Computed values

PET-MAD-S 1.6 (machine-learned potential) gives LiZnPS4 in I-4 (remark: without LO-TO splitting) a maximum zone-center phonon frequency (no LO-TO splitting) of 530 cm^-1.

SevenNet-0 (machine-learned potential) predicts that CaFeCO<sub>2</sub> in P4/mmm, #123 (remark: without LO-TO splitting) has a maximum zone-center phonon frequency (no LO-TO splitting) of 990 cm^-1.

MACE-MPA-0 (machine-learned potential) gives Pb<sub>2</sub>ZrSnO<sub>6</sub> in P4/mmm, #123 (remark: without LO-TO splitting) a maximum zone-center phonon frequency (no LO-TO splitting) of 710 cm^-1.

rev-vdW-DF2 predicts that GaBAsP in R3m, #160 (+1.5% uniaxial strain along [1-100]) (remark: without LO-TO splitting) has a maximum zone-center phonon frequency (no LO-TO splitting) of 698 cm^-1.

SevenNet-0 (machine-learned potential) gives Cs<sub>2</sub>AuInBr<sub>6</sub> in Fm-3m, #225 (on the lattice of Cs2AgInBr6) (remark: without LO-TO splitting) a maximum zone-center phonon frequency (no LO-TO splitting) of 134 cm^-1.

DFT-r2SCAN gives Al<sub>3</sub>As<sub>2</sub>Sb in P3m1, #156 (-1% biaxial strain in the (0001) plane) (remark: without LO-TO splitting) a maximum zone-center phonon frequency (no LO-TO splitting) of 385 cm^-1.

PET-OMAD-S (machine-learned potential) gives ScIr in Pm-3m (on the lattice of LuIr) (remark: without LO-TO splitting) a maximum zone-center phonon frequency (no LO-TO splitting) of 159 cm^-1.

DFT-PBEsol predicts that Ti<sub>2</sub>CO<sub>2</sub> in I-4m2, #119 (at 6 GPa) (remark: without LO-TO splitting) has a maximum zone-center phonon frequency (no LO-TO splitting) of 731 cm^-1.

DFT-PBEsol gives AlSbO<sub>4</sub> in P3<sub>2</sub>21, #154 (remark: without LO-TO splitting) a maximum zone-center phonon frequency (no LO-TO splitting) of 923 cm^-1.

DFT-PBEsol predicts that RbNbSe3 in Amm2 (remark: without LO-TO splitting) has a maximum zone-center phonon frequency (no LO-TO splitting) of 291 cm^-1.

DFT (LDA) predicts that dhcp Al in P6<sub>3</sub>/mmc, #194 (remark: without LO-TO splitting) has a maximum zone-center phonon frequency (no LO-TO splitting) of 325 cm^-1.

When unstrained CuCl (F-43m) is measured, the highest zone-centre phonon is 173 cm⁻¹ (single crystal, 80 K, Raman). GFN1-xTB (tight binding) predicts that wurtzite CuCl in P63mc (+2% uniaxial strain along [1-100], other dimensions held) (remark: without LO-TO splitting) has a maximum zone-center phonon frequency (no LO-TO splitting) of 248 cm^-1.

PET-OMAD-S (machine-learned potential) predicts that SiGe7 in P-43m (-1.6% biaxial strain in the (111) plane) (remark: without LO-TO splitting) has a maximum zone-center phonon frequency (no LO-TO splitting) of 384 cm^-1.

Measurements on MgSiN2 (wurtzite-derived orthorhombic, Pna21) find a highest zone-centre phonon of 1026 cm⁻¹ (powder, Raman). RPBE predicts that MgSiN<sub>2</sub> in P3m1, #156 (remark: without LO-TO splitting) has a maximum zone-center phonon frequency (no LO-TO splitting) of 1015 cm^-1.

DFT-r2SCAN gives Th<sub>2</sub>Cu in I4/mcm, #140 (remark: without LO-TO splitting) a maximum zone-center phonon frequency (no LO-TO splitting) of 137 cm^-1.

DFT-PBEsol gives Ba<sub>2</sub>InSbO<sub>6</sub> in P4/mmm, #123 (remark: without LO-TO splitting) a maximum zone-center phonon frequency (no LO-TO splitting) of 678 cm^-1.

rigid-ion Morse (force field) gives SnSi<sub>3</sub>O<sub>8</sub> in P3, #143 (remark: without LO-TO splitting) a maximum zone-center phonon frequency (no LO-TO splitting) of 1082 cm^-1.

SevenNet-0 (machine-learned potential) gives Pb<sub>2</sub>Ti<sub>2</sub>P<sub>3</sub>F<sub>3</sub> in Pmmm, #47 (remark: without LO-TO splitting) a maximum zone-center phonon frequency (no LO-TO splitting) of 394 cm^-1.

MACE-MPA-0 (machine-learned potential) gives MgZnHfSiO6 in R3 (remark: without LO-TO splitting) a maximum zone-center phonon frequency (no LO-TO splitting) of 679 cm^-1.

MACE-MPA-0 (machine-learned potential) predicts that PbB<sub>2</sub>SiO<sub>6</sub> in R-3, #148 (remark: without LO-TO splitting) has a maximum zone-center phonon frequency (no LO-TO splitting) of 1196 cm^-1.

DFT-PBE gives BaCa2PbS in P4/mmm (remark: without LO-TO splitting) a maximum zone-center phonon frequency (no LO-TO splitting) of 302 cm^-1.

PET-OMat-S (machine-learned potential) gives a free-standing 2D crystal of AlCl3 (in-plane ε_xx = ε_yy = +2%) (remark: without LO-TO splitting) a maximum zone-center phonon frequency (no LO-TO splitting) of 456 cm^-1.

DFT-PBEsol gives HfNb<sub>2</sub> in Fd-3m, #227 (remark: without LO-TO splitting) a maximum zone-center phonon frequency (no LO-TO splitting) of 300 cm^-1.

MACE-MPA-0 (machine-learned potential) gives Ba<sub>2</sub>FeTaO<sub>6</sub> in P4/mmm, #123 (remark: not the ground state; without LO-TO splitting) a maximum zone-center phonon frequency (no LO-TO splitting) of 652 cm^-1.

As measured, unstrained CuAlO2 (delafossite 3R, R-3m) has a highest zone-centre phonon of 773 cm⁻¹ (powder, 300 K, Raman spectroscopy). PBEsol+D3(BJ) gives 2H delafossite CuAlO<sub>2</sub> (-1.2% biaxial strain in the (0001) plane) (remark: without LO-TO splitting) a maximum zone-center phonon frequency (no LO-TO splitting) of 869 cm^-1.

PET-OMat-S (machine-learned potential) gives Mn2CoPdNi12 in I4/mmm (remark: without LO-TO splitting) a maximum zone-center phonon frequency (no LO-TO splitting) of 290 cm^-1.

MACE-MPA-0+D3(BJ) (machine-learned potential) predicts that WGe<sub>2</sub>SiO<sub>8</sub> in P3m1, #156 (remark: without LO-TO splitting) has a maximum zone-center phonon frequency (no LO-TO splitting) of 1087 cm^-1.

MACE-MPA-0+D3(BJ) (machine-learned potential) predicts that Mo<sub>4</sub>S<sub>7</sub>Se in P3m1, #156 (remark: without LO-TO splitting) has a maximum zone-center phonon frequency (no LO-TO splitting) of 485 cm^-1.

rev-vdW-DF2 gives Hg<sub>2</sub>ClI in I4mm, #107 (+3% uniaxial strain along [110]) (remark: without LO-TO splitting) a maximum zone-center phonon frequency (no LO-TO splitting) of 235 cm^-1.

PET-OMAD-S (machine-learned potential) gives Sc3Y2GaN6 in R3 (remark: without LO-TO splitting) a maximum zone-center phonon frequency (no LO-TO splitting) of 643 cm^-1.

Experiment gives InAs (P63mc) a highest zone-centre phonon of 217.2 cm⁻¹ (nanostructure, 78 K, Raman scattering). GFN1-xTB (tight binding) gives wurtzite InAs (-2.4% biaxial strain in the (11-20) plane) (remark: without LO-TO splitting) a maximum zone-center phonon frequency (no LO-TO splitting) of 244 cm^-1.

Experiment gives Sn (alpha-Sn, diamond structure, Fd-3m) a highest zone-centre phonon of 197 cm⁻¹ (film, Raman spectroscopy). PET-OMAD-S (machine-learned potential) gives α-Sn in Fd-3m (remark: without LO-TO splitting) a maximum zone-center phonon frequency (no LO-TO splitting) of 183 cm^-1.